Rb2MnSe2 (Ibam): theory against experiment

Volume
- lab: 33.13 Å³/atom (diffraction)
- calculated, SevenNet-l3i5 (machine-learned potential): 34.56 Å³/atom
- calculated, GGA-PBE: 34.12 Å³/atom
- calculated, r²SCAN: 33.03 Å³/atom
- calculated, HSE: 33.72 Å³/atom
- calculated, PET-OMat-S (machine-learned potential): 34.24 Å³/atom
- calculated, r2SCAN+rVV10: 32.16 Å³/atom
- calculated, GGA-PBEsol: 31.66 Å³/atom